LDA gives Sn<sub>3</sub>Ge<sub>4</sub>C in P3m1, #156 (-2.25% biaxial strain in the (10-10) plane) a DOS near E<sub>F</sub> (about ±0.2 eV) of 0.097 states/eV per atom, a strain energy of 11.82 meV per atom and an average in-plane stress (tensile positive) of -3.732 GPa.
RPBE gives V<sub>2</sub>RuFe in P4/mmm, #123 a DOS near E<sub>F</sub> (about ±0.2 eV) of 1.159 states/eV per atom, a mean magnitude of the group velocity on the Fermi surface of 2.305 10⁵ m/s, a spin polarization near E<sub>F</sub> of 40.71 % and a maximum atom-resolved spin moment of 1.439 μB.
PBE predicts that NiAs-type BiNi has a DOS near E<sub>F</sub> (about ±0.2 eV) of 0.659 states/eV per atom, a mean magnitude of the group velocity on the Fermi surface of 5.902 10⁵ m/s, a direction-averaged Drude plasma frequency of 6.329 eV, an ab-plane unscreened plasma frequency of 6.648 eV, an ω<sub>p</sub> ∥ c of 5.636 eV and a direction-averaged ρλ of 8.880 10⁻¹⁶ Ω m².
PBEsol predicts that HfRhSi in P-62m, #189 (on the lattice of HfRhGe) has a DOS near E<sub>F</sub> (about ±0.2 eV) of 0.660 states/eV per atom.
WC predicts that WMo3N4 in P-6m2 has a DOS near E<sub>F</sub> (about ±0.2 eV) of 0.371 states/eV per atom.
PBEsol predicts that Fe<sub>2</sub>Co<sub>3</sub>Ni<sub>3</sub> in Fmmm, #69 has a DOS near E<sub>F</sub> (about ±0.2 eV) of 0.836 states/eV per atom, a spin polarization near E<sub>F</sub> of -59.21 % and a maximum atom-resolved spin moment of 2.654 μB.
PBEsol predicts that PbZr3C2Ge2 in Cmm2 has a DOS near E<sub>F</sub> (about ±0.2 eV) of 0.575 states/eV per atom.
Measurements on NiAl (Pm-3m) find a shear modulus of 71.5 GPa (polycrystal, 295 K). Measurements on NiAl (Pm-3m) find a Young's modulus of 188 GPa (polycrystal, 298 K). PBE predicts that nickel monoaluminide in R-3m, #166 (started as C2/m) has a DOS near E<sub>F</sub> (about ±0.2 eV) of 0.405 states/eV per atom, a mean magnitude of the group velocity on the Fermi surface of 6.245 10⁵ m/s, a G<sub>Hill</sub> of 60.45 GPa, a modulus of elasticity (Hill average) of 158.9 GPa, a single-crystal elastic constant C11 of 217.2 GPa and a single-crystal elastic constant C12 of 98.35 GPa.
PBE+D3 predicts that NaGaSSe in P3m1, #156 has a DOS near E<sub>F</sub> (about ±0.2 eV) of 0.586 states/eV per atom.
LDA (VWN) gives Sc2AlP3 in P-6m2 (at 5 GPa) a DOS near E<sub>F</sub> (about ±0.2 eV) of 0.197 states/eV per atom.
LDA predicts that CuSn3 in C2/m (at 2 GPa) has a DOS near E<sub>F</sub> (about ±0.2 eV) of 0.433 states/eV per atom.
r2SCAN predicts that ZrW<sub>2</sub> in Fd-3m, #227 (+2.25% biaxial strain in the (001) plane) has a DOS near E<sub>F</sub> (about ±0.2 eV) of 0.430 states/eV per atom, a strain energy of 17.32 meV per atom and an average in-plane stress (tensile positive) of 6.584 GPa.
PBEsol predicts that TaNbB<sub>2</sub> in Amm2, #38 has a DOS near E<sub>F</sub> (about ±0.2 eV) of 0.225 states/eV per atom.
revPBE predicts that ZrWTi<sub>2</sub>C<sub>4</sub> in R-3m, #166 (+3% biaxial strain in the (0001) plane, other dimensions held) has a DOS near E<sub>F</sub> (about ±0.2 eV) of 0.308 states/eV per atom.
PBEsol gives Ir<sub>4</sub>AlGa<sub>3</sub> in Im-3m, #229 (remark: doubtful) a DOS near E<sub>F</sub> (about ±0.2 eV) of 0.337 states/eV per atom.
PBEsol predicts that AlTaCSi in R3m, #160 has a DOS near E<sub>F</sub> (about ±0.2 eV) of 0.260 states/eV per atom and a mean magnitude of the group velocity on the Fermi surface of 6.432 10⁵ m/s.
r2SCAN+rVV10 gives MoCo2 in Fd-3m a DOS near E<sub>F</sub> (about ±0.2 eV) of 0.956 states/eV per atom, a spin polarization near E<sub>F</sub> of -26.14 % and a maximum atom-resolved spin moment of 1.924 μB.
AM05 predicts that hcp hafnium in P6<sub>3</sub>/mmc, #194 has a DOS near E<sub>F</sub> (about ±0.2 eV) of 0.809 states/eV per atom and a mean magnitude of the group velocity on the Fermi surface of 3.798 10⁵ m/s.
RPBE gives LaRu3Pb2 in P6/mmm a DOS near E<sub>F</sub> (about ±0.2 eV) of 1.169 states/eV per atom, a spin polarization near E<sub>F</sub> of -23.97 % and a maximum atom-resolved spin moment of 0.417 μB.
LDA gives CsCl-type lithium auride in Pm-3m, #221 a DOS near E<sub>F</sub> (about ±0.2 eV) of 0.246 states/eV per atom and a mean magnitude of the group velocity on the Fermi surface of 11.18 10⁵ m/s.
WC gives TaCuCo<sub>2</sub> in P4/mmm, #123 a DOS near E<sub>F</sub> (about ±0.2 eV) of 0.164 states/eV per atom and a mean magnitude of the group velocity on the Fermi surface of 4.205 10⁵ m/s.
PBEsol gives In5Te3S2 in I4/mmm (-4.5% uniaxial strain along [100], other dimensions held) a DOS near E<sub>F</sub> (about ±0.2 eV) of 0.396 states/eV per atom, a strain energy of 13.13 meV per atom and a longitudinal stress in uniaxial tension (+) or compression (−) of -3.670 GPa.
PBE predicts that TiW<sub>6</sub> in Fmmm, #69 has a DOS near E<sub>F</sub> (about ±0.2 eV) of 0.620 states/eV per atom.
r2SCAN predicts that Hf<sub>2</sub>NbN<sub>2</sub> in R3m, #160 (remark: doubtful: the average over energy may be far from the value at the Fermi level itself, and can even change the other way) has a DOS near E<sub>F</sub> (about ±0.2 eV) of 0.355 states/eV per atom.